Formula	Space group	Case	Method	Result	measured
InScN2	P3m1	-	DFT-LDA	volume per atom 14.2 Å³/atom	-
NaBiSe2	R-3m	keeping the NaInSe2 lattice	rSCAN	calculated E_g 1.66 eV	-
LiPN2	I-42d	+2% strain applied along the [100] axis	HSE06@PBE	calculated E_g 5.13 eV	-
theta-tantalum mononitride	-	P = 6 GPa	MS2	volume per atom 10.5 Å³/atom	TaN (P-6m2) at ambient pressure: volume 10.78 Å³/atom (diffraction)